1. La2FeIr4Ge3 (space group P-4m2), neutral iridium-on-lanthanum antisite (IrLa), 30-site supercell: PBEsol+DMFT (remark: not the ground state) largest local d moment surviving at long times in the paramagnet 2.527 Bohr magnetons, maximum instantaneous local moment of a d shell 2.760 Bohr magnetons
2. HfIrIn (space group P-62m), (10-10) slab, 15.5 Å thick film: DFT (r2SCAN) average nearest-neighbor distance ⟨d_NN⟩ 2.696 angstrom, height difference between the highest and lowest nuclei in the film 14.46 angstrom, shortest nearest-neighbor distance 2.562 angstrom
3. PdCu4 (space group I4/m): PET-OMAD-S (machine-learned potential) mean atomic volume 12.0 Å³ per atom; vs experiment: PdCu4 (P42/m): volume 12.44 Å³/atom (diffraction)
4. GaAl2As3 (space group Cmc2_1): HSEsol computed E_g (direct) 2.062 eV, directional harmonic mean hole mass ⟨1/m_h*⟩⁻¹ 0.263 m_0